YPtSb [F-43m] by rVV10 -> computed energy band gap 0.00 eV; vs experimental value: band gap 0.16 eV (high-temperature resistivity)